How well do first-principles methods describe YTeH (P-6m2)?

Lattice constant c
- calculated, DFT (r2SCAN): 4.231 Å
- measured: 4.155 Å

Lattice constant a
- calculated, DFT (r2SCAN): 4.007 Å
- measured: 4.01 Å